Simulation summary

PBE run on LiGaAsCl (space group #24), +2% (010) biaxial strain, out-of-plane dimension fixed (remark: doubtful) finished: longest distance from Ga to its first shell of neighbours = 2.709 Å
PBE run on intermetallic NbW2 (space group #69), (001) in-plane biaxial strain of +1.6% finished: volume = 16.9 Å³ per atom
PBEsol run on TiW3C2N2 (space group #156), +1.6% [1-100] uniaxial strain, lateral dimensions fixed finished: calculated band gap = 0.00 eV
PBEsol run on barium peroxide (space group #63) finished: lattice constant a = 5.937 Å, lattice constant c = 5.221 Å, density = 4.554 g/cm³, mean distance to the nearest neighbour = 1.869 Å [observed: BaO2 (tetragonal, I4/mmm): density = 5.43 g/cm³]
r2SCAN run on GeSi11 (space group #115), (001) in-plane biaxial strain of +3.6% finished: energy relative to the unstrained cell = 27.79 meV/atom, mean in-plane stress, positive in tension = 5.861 GPa
MACE-MPA-0 (machine-learned potential) run on hafnium nickel silicide HfNiSi2 (space group #123) finished: bulk modulus = 175 GPa
vdW-DF-cx run on manganese cobalt silicide Mn3CoSi4 (space group #146), -3% [0001] uniaxial strain, lateral dimensions fixed finished: calculated band gap = 0.00 eV
PBE run on intermetallic CoCuAl2 (space group #123), under 2 GPa pressure finished: change in volume = -1.377 %
GFN1-xTB (tight binding) run on silver copper chloride AgCuCl2 (space group #156), (0001) in-plane biaxial strain of -1.2% finished: volume = 23.4 Å³ per atom
HSE06@PBE run on gallium aluminum nitride Ga2AlN3 (space group #44) finished: calculated smallest direct gap = 3.556 eV [observed: Ga2AlN3 (alloy, P63mc): band gap = 4.09 eV (film, photoluminescence peak)]
LDA run on Ni4GeSi3 (space group #146), (0001) in-plane biaxial strain of -1.2% finished: calculated band gap = 0.00 eV
LDA run on normal spinel magnesium orthotitanate (space group #227) finished: energy of formation = -3.25 eV per atom [observed: formation enthalpy = -2163.3 kJ/mol (298 K)]